DFT results

LDA (VWN) run on intermetallic Fe3Ga (space group #71), +1% uniaxial strain along [010] finished: density of states within about 0.2 eV of the Fermi energy = 0.815 states/eV per atom, avg. Fermi velocity v_F = 2.845 10⁵ m/s, spin polarisation near the Fermi level = -26.70 %, max. atomic spin moment m_s = 2.276 μB [experiment: unstrained Fe3Ga (Fm-3m): ordered moment 1.7 μB (for Fe)]
HSE run on intermetallic ZrV4W (space group #216) finished: density of states within about 0.2 eV of the Fermi energy = 1.072 states/eV per atom
WC run on intermetallic Sc2PdRh (space group #123) finished: density of states within about 0.2 eV of the Fermi energy = 0.575 states/eV per atom, avg. Fermi velocity v_F = 5.186 10⁵ m/s
HSE run on niobium aluminum carbide (Nb3AlC) (space group #221) finished: density of states within about 0.2 eV of the Fermi energy = 1.011 states/eV per atom
TM run on tungsten molybdenum aluminum carbide (W3MoAl2C2) (space group #156) finished: density of states within about 0.2 eV of the Fermi energy = 0.591 states/eV per atom
GGA-PBEsol run on titanium niobium carbide (Ti3NbC4) (space group #166) finished: density of states within about 0.2 eV of the Fermi energy = 0.251 states/eV per atom, arithmetic mean of the Voigt and Reuss shear moduli = 203.6 GPa, E_VRH = 491.5 GPa, stiffness matrix element C11 = 551.6 GPa, stiffness matrix element C12 = 135.9 GPa, stiffness matrix element C13 = 156.5 GPa [experiment: Ti0.75Nb0.25C (alloy, Fm-3m): Young's modulus 497 GPa (nanoindentation)]
AM05 run on nickel germanide (NiGe) (space group #198) finished: density of states within about 0.2 eV of the Fermi energy = 0.420 states/eV per atom
r²SCAN run on gold cobalt phosphide (AuCoP) (space group #129) finished: density of states within about 0.2 eV of the Fermi energy = 0.685 states/eV per atom